Calculated properties

chalcopyrite As2SnZn by GW (G₀W₀@r2SCAN) -> calculated band gap 0.68 eV; vs experiment: band gap 0.73 eV (chalcopyrite, 300 K)
NiRbS4U2 (No. 63) by HSE06 hybrid DFT -> calculated band gap 0.34 eV
B3CeClH12Li (No. 217) by HSE06 hybrid DFT -> calculated band gap 4.58 eV
Pd17Se15 (No. 221) by r2SCAN meta-GGA -> calculated band gap 0.00 eV; vs experiment: band gap 0 eV (a metal, no gap)
Ag2Ca2F7 (No. 12) by HSE06 hybrid DFT -> calculated band gap 1.44 eV
Ba2La3N6Np (No. 12) by HSE06 hybrid DFT -> calculated band gap 0.43 eV
Ni2PaTeO8 (Cmmm) by HSE06 hybrid DFT -> calculated band gap 0.00 eV
Y3IrPd2Sn3 (P-62m) by HSE06 hybrid DFT -> calculated band gap 0.00 eV
Cl2CoF2Na2 (No. 12) by HSE06 hybrid DFT -> calculated band gap 4.70 eV
CsIMnO6 (No. 149) by r2SCAN meta-GGA -> calculated band gap 2.45 eV
ZrRuPtIn (I-4m2) by r2SCAN meta-GGA -> calculated band gap 0.00 eV
Fe4MgO16P4 (No. 2) by HSE06 hybrid DFT -> calculated band gap 1.27 eV
Ag2CdS2Se2Si (No. 5) by HSE06 hybrid DFT -> calculated band gap 1.72 eV
C18H14BrN3O2S (No. 2) by HSE06 hybrid DFT -> calculated band gap 3.14 eV
CaPaS6U (No. 163) by HSE06 hybrid DFT -> calculated band gap 2.32 eV
Cs2PbMgBr6 (Fm-3m) by HSE06 hybrid DFT -> calculated band gap 3.83 eV
HgIr2S4 (No. 227) by HSE06 hybrid DFT -> calculated band gap 1.87 eV
MgP2Pt7Sn2 (No. 139) by r2SCAN meta-GGA -> calculated band gap 0.00 eV
C9H21O4P (No. 173) by HSE06 hybrid DFT -> calculated band gap 7.17 eV
HMgPSr (No. 166) by HSE06 hybrid DFT -> calculated band gap 2.30 eV
CaAc2NpO6 (P21/c) by r2SCAN+U -> calculated band gap 2.50 eV
AgCsLuSe3 (No. 63) by r2SCAN+rVV10 -> calculated band gap 0.00 eV
stannite-type Cu2FeGeS4 by HSE06 hybrid DFT -> calculated band gap 1.94 eV
Ca2RhPdN (P4/mmm) by HSE06 hybrid DFT -> calculated band gap 0.00 eV